Calculated properties

Compound  Space group  Case  Theory  Remark  Result  measured
MgCdS2  R3m  +0.75% biaxial strain in the (0001) plane  mBEEF  -  E_strain 0.759 meV atom⁻¹; average in-plane stress (tensile positive) 0.839 GPa  -
YAuGe  P63mc  -  rev-vdW-DF2  -  volume per atom 21.0 Å³ per atom  volume 20.52 Å³/atom (diffraction)
tetragonal Zr4PdAg  I422  -  DFT-PBEsol  -  wavenumber of the lowest-lying optical phonon at the Brillouin zone centre (negative if imaginary) 97.72 cm⁻¹  -
TiWMo2Si8  P4/mmm  -  DFT-r2SCAN  -  a 3.196 Å; c 15.87 Å; ρ 6.638 g/cm^3; mean nearest-neighbour distance 2.607 Å  -
tetragonal InPO4  I-4  -  SevenNet-0+D3(BJ) (machine-learned potential)  -  bulk modulus 18 GPa  InPO4 (Cmcm): bulk modulus 97 GPa (powder, synchrotron XRD in a diamond anvil cell)
Au2In2Sb  P-3m1  -1.5% uniaxial strain along [11-20]  DFT (LDA)  -  electronic DOS in a window of about ±0.2 eV centered on the Fermi energy 0.395 states/eV per atom  -
orthorhombic KLiSe  Pnma  -  PET-OMAD-S (machine-learned potential)  -  ΔE_f -1.18 eV/atom  -
InAlAsBi  Pmmn  -  DFT-HSE06  doubtful: the cells may differ in a second way, such as a distortion that only some of them made, so their differences needn't come from the stated change  electronic DOS in a window of about ±0.2 eV centered on the Fermi energy 0.267 states/eV per atom  -